{"formula": "Pb₇S₂Se₂Te₃", "sg": "No. 12", "xc": "hybrid DFT (HSE06)", "computed widest gap near the Fermi level [eV]": 0.926, "computed gap between filled and empty levels [eV]": 0.926}
{"formula": "In₃Al₃P₂Sb₄", "sg": "No. 1", "xc": "r2SCAN+D3(BJ)-ATM", "computed widest gap near the Fermi level [eV]": 0.379, "computed gap between filled and empty levels [eV]": 0.379}
{"formula": "Mg₂Zn₄S₅N", "sg": "No. 7", "case": "large pair separation", "xc": "DFT (PBEsol)", "computed widest gap near the Fermi level [eV]": 2.144, "computed gap between filled and empty levels [eV]": 0.000}
{"formula": "Sc₄In₃N₇", "sg": "No. 71", "xc": "r2SCAN+SOC", "computed widest gap near the Fermi level [eV]": 1.836, "computed gap between filled and empty levels [eV]": 1.836}
{"formula": "CdHgZn3Te5", "sg": "P1", "xc": "DFT (PBEsol)", "computed widest gap near the Fermi level [eV]": 0.563, "computed gap between filled and empty levels [eV]": 0.563}
{"formula": "barium titanium oxide", "sg": "No. 20", "expt.": "BaTiO3 (perovskite, P4mm): band gap = 3.3 eV (approximate)", "xc": "optB88-vdW", "computed widest gap near the Fermi level [eV]": 2.095, "computed gap between filled and empty levels [eV]": 2.095}
{"formula": "InAl₅Sb₆", "sg": "No. 6", "xc": "hybrid DFT (HSE06)", "computed widest gap near the Fermi level [eV]": 1.667, "computed gap between filled and empty levels [eV]": 1.667}
{"formula": "rubidium bisulfide", "sg": "No. 160", "case": "radium dopant on a rubidium site, 1-in-12 replacement", "xc": "hybrid DFT (HSE06)", "computed widest gap near the Fermi level [eV]": 4.122, "computed gap between filled and empty levels [eV]": 0.000}
{"formula": "RbLiO", "sg": "Pnma", "case": "Se substituting for O, 1 in 8", "xc": "r2SCAN+D3(BJ)", "computed widest gap near the Fermi level [eV]": 2.866, "computed gap between filled and empty levels [eV]": 2.866}
{"formula": "Cd3Zn3S4Te2", "sg": "Cm", "case": "neutral Te vacancy (next to 1 Cd and 3 Zn), 36-atom cell", "xc": "HISS+SOC", "computed widest gap near the Fermi level [eV]": 1.755, "computed gap between filled and empty levels [eV]": 1.755}
{"formula": "scheelite-type calcium molybdenum oxide", "sg": "No. 88", "case": "germanium dopant on an oxygen site, 1-in-16 replacement", "expt.": "undoped CaMoO4 (tetragonal scheelite, I41/a): band gap = 3.79 eV (powder, UV-vis diffuse reflectance)", "xc": "HSE03", "computed widest gap near the Fermi level [eV]": 2.068, "computed gap between filled and empty levels [eV]": 1.224}
{"formula": "antiperovskite Ca₃SnO", "sg": "No. 221", "xc": "B3LYP", "computed widest gap near the Fermi level [eV]": 0.866, "computed gap between filled and empty levels [eV]": 0.866}
{"formula": "Na2LiRhH6", "sg": "P-3m1", "case": "Cd substituting for Na, 1 in 6", "xc": "DFT (r2SCAN)", "computed widest gap near the Fermi level [eV]": 2.795, "computed gap between filled and empty levels [eV]": 0.000}
{"formula": "RbNbCl₆", "sg": "No. 166", "case": "cesium dopant on a rubidium site, x_Cs = 12.5%", "xc": "hybrid DFT (HSE06)", "computed widest gap near the Fermi level [eV]": 3.261, "computed gap between filled and empty levels [eV]": 3.261}
{"formula": "Mg2CdHgSe4", "sg": "I-42m", "case": "Au substituting for Hg, 1 in 4", "xc": "DFT (r2SCAN)", "computed widest gap near the Fermi level [eV]": 1.181, "computed gap between filled and empty levels [eV]": 0.000}
{"formula": "Cs₂NaFeBr₆", "sg": "No. 139", "case": "neutral interstitial helium, 30-atom simulation cell", "xc": "hybrid DFT (HSE06)", "remark": "not the ground state", "computed widest gap near the Fermi level [eV]": 2.305, "computed gap between filled and empty levels [eV]": 2.305, "net spin moment of the cell [μB]": 15, "largest spin moment on one atom [μB]": 4.120}
{"formula": "HfSeTe", "case": "neutral Se vacancy (site 2 of 3) in a sheet, 27-atom cell", "xc": "DFT (PBEsol)", "computed widest gap near the Fermi level [eV]": 0.243, "computed gap between filled and empty levels [eV]": 0.000}
{"formula": "ScAl₂N₃", "sg": "No. 156", "case": "neutral vacancy on the scandium sublattice (site 2 of 2), 48-atom simulation cell", "xc": "GW (G0W0 from r2SCAN)", "computed widest gap near the Fermi level [eV]": 1.784, "computed gap between filled and empty levels [eV]": 1.097}
{"formula": "Fe₃Al₂Si₃", "sg": "No. 2", "expt.": "band gap = 0.18 eV (polycrystal, Arrhenius plot of resistivity)", "xc": "r2SCAN+rVV10", "computed widest gap near the Fermi level [eV]": 0.413, "computed gap between filled and empty levels [eV]": 0.413}
{"formula": "ferrous tantalate", "sg": "No. 12", "xc": "vdW-DF-cx", "computed widest gap near the Fermi level [eV]": 1.012, "computed gap between filled and empty levels [eV]": 0.000}
{"formula": "ScCuSe2", "sg": "P3m1", "case": "Pb substituting for Cu, 1 in 9", "xc": "hybrid DFT (HSE06)", "computed widest gap near the Fermi level [eV]": 1.674, "computed gap between filled and empty levels [eV]": 0.000}
{"formula": "Cs₅HBr₄", "sg": "No. 69", "case": "chlorine dopant on a bromine site (site 2 of 2), 1-in-12 replacement", "xc": "DD-r2SCANH", "remark": "doubtful: the cells may differ in a second way, such as a distortion that only some of them made, so their differences needn't come from the stated change", "computed widest gap near the Fermi level [eV]": 5.388, "computed gap between filled and empty levels [eV]": 5.388}
{"formula": "rutile tin(IV) oxide", "sg": "No. 136", "case": "lithium dopant on a tin site, 1-in-8 replacement", "expt.": "SnO2 (P42/mnm): band gap = 3.6 eV (n-type)", "xc": "SCAN+rVV10", "remark": "doubtful", "computed widest gap near the Fermi level [eV]": 1.517}
{"formula": "Mg2HfZrN4", "sg": "P2/m", "case": "Y substituting for Zr, 1 in 4", "xc": "SOGGA", "computed widest gap near the Fermi level [eV]": 1.136, "computed gap between filled and empty levels [eV]": 0.000}
{"formula": "Ba₂BiNbO₆", "sg": "No. 146", "case": "neutral niobium self-interstitial, 30-atom simulation cell", "expt.": "Ba2BiNbO6 (double perovskite, R-3): band gap = 2.8 eV (film, 300 K, UV-vis-NIR absorption)", "xc": "DD-RSH-CAM", "computed widest gap near the Fermi level [eV]": 2.092, "computed gap between filled and empty levels [eV]": 0.000}
{"formula": "caesium uranate", "sg": "No. 139", "case": "vanadium dopant on a uranium site, 1-in-5 replacement", "xc": "DFT (r2SCAN)", "computed widest gap near the Fermi level [eV]": 1.911, "computed gap between filled and empty levels [eV]": 0.057}
{"formula": "LaFe₃B₄O₁₂", "sg": "No. 155", "case": "sulfur dopant on an oxygen site (site 3 of 3), x_S = 4.17%", "xc": "DFT (r2SCAN)", "remark": "not the ground state", "computed widest gap near the Fermi level [eV]": 1.156, "computed gap between filled and empty levels [eV]": 1.156}
{"formula": "Cs₂Pt₃S₄", "sg": "No. 69", "case": "tellurium dopant on a sulfur site, 1-in-16 replacement", "xc": "HISS", "computed widest gap near the Fermi level [eV]": 3.031, "computed gap between filled and empty levels [eV]": 3.031}
{"formula": "LaVO4", "sg": "P21/c", "expt.": "band gap = 3.5 eV (monoclinic monazite, powder)", "xc": "B1WC", "computed widest gap near the Fermi level [eV]": 4.993, "computed gap between filled and empty levels [eV]": 4.993}
{"formula": "MgC2", "sg": "P42/mnm", "case": "Pd substituting for Mg, 1 in 16", "xc": "DD-RSH-CAM", "remark": "doubtful: the cell's symmetry or starting geometry may have kept it from a lower structure", "computed widest gap near the Fermi level [eV]": 4.386, "computed gap between filled and empty levels [eV]": 4.386}
{"formula": "andalusite (Al₂SiO₅)", "case": "carbon dopant on an oxygen site (site 4 of 4), 1-in-20 replacement", "expt.": "undoped Al2SiO5 (andalusite, Pnnm): band gap = 9.2 eV (300 K, normal-incidence specular reflectance)", "xc": "PBEsol+D3(BJ)", "computed widest gap near the Fermi level [eV]": 3.082, "computed gap between filled and empty levels [eV]": 0.735}
{"formula": "RbCuO", "sg": "No. 139", "case": "strontium dopant on a rubidium site, 1-in-12 replacement", "xc": "hybrid DFT (HSE06)", "computed widest gap near the Fermi level [eV]": 2.544, "computed gap between filled and empty levels [eV]": 0.000}